DFT results

LDA gives V6PdSi [No. 200] a volume of 12.6 Å³/atom.
GGA-PBEsol predicts that Sr2CdO3 [No. 164] has a volume of 15.3 Å³/atom.
r²SCAN gives InAuI2 [No. 12] (-1% [100] uniaxial strain) a volume of 40.2 Å³/atom.
HSE predicts that InGa2BP4 [No. 160] has a volume of 19.4 Å³/atom.
MACE-MPA-0 (machine-learned potential) predicts that Y2RuNiZn [No. 44] ((001) biaxial strain, ε = +2%) has a volume of 20.0 Å³/atom.
GAM predicts that Sc4InN5 [No. 87] has a volume of 12.0 Å³/atom.
GGA-PBEsol gives SnPtSe4 [No. 10] a volume of 23.7 Å³/atom.
r²SCAN predicts that AlCl3 [R-3c] has a volume of 20.4 Å³/atom. When AlCl3 (C2/m) is measured, the volume is 22.09 Å³/atom (diffraction).
GGA-PBEsol gives YV2Al4 [No. 139] a volume of 16.5 Å³/atom.
HISS predicts that LaRh2Zn3 [No. 191] (+1% [1-100] uniaxial strain) has a volume of 17.7 Å³/atom.
PET-OMAD-S (machine-learned potential) predicts that La2AuAl7 [P4mm] has a volume of 20.4 Å³/atom.
r2SCAN+D3(BJ)-ATM gives InAl3P2Sb2 [P3m1] a volume of 25.8 Å³/atom.
WC predicts that RbBrF6 [R-3m] has a volume of 16.7 Å³/atom.
LDA gives YHfPt4Si2 [No. 187] a volume of 16.7 Å³/atom.
LDA gives Zr3SSe5 [No. 156] ((0001) biaxial strain, ε = -1%) a volume of 22.8 Å³/atom.
SOGGA11 gives IrAgCu3 [No. 8] ((001) biaxial strain, ε = +2.4%) a volume of 14.5 Å³/atom.
r2SCAN+SOC gives Cd4SnSe5 [No. 139] a volume of 23.8 Å³/atom.
HSE06+D3(BJ) gives TaReS3Se [P3m1] a volume of 18.0 Å³/atom.
SevenNet-0 (machine-learned potential) predicts that K2Ti2F4Br3Cl [No. 107] has a volume of 23.2 Å³/atom.
mBEEF predicts that Ta6NiPt3 [Amm2] (+1.5% biaxial strain in the (100) plane) has a volume of 16.2 Å³/atom.
HSE12s predicts that cubic Laves phase CaAl2 has a volume of 21.5 Å³/atom. When it is measured, the volume is 21.49 Å³/atom (diffraction).
CHGNet 0.3.0 (machine-learned potential) gives NbAgCo3Ni [No. 160] ((0001) biaxial strain, ε = +0.75%) a volume of 13.0 Å³/atom.
r²SCAN predicts that La3Bi6SbAs2 [No. 12] ((010) biaxial strain, ε = -0.5%) has a volume of 29.0 Å³/atom.
LDA predicts that PbSnSeTe [No. 10] has a volume of 28.7 Å³/atom.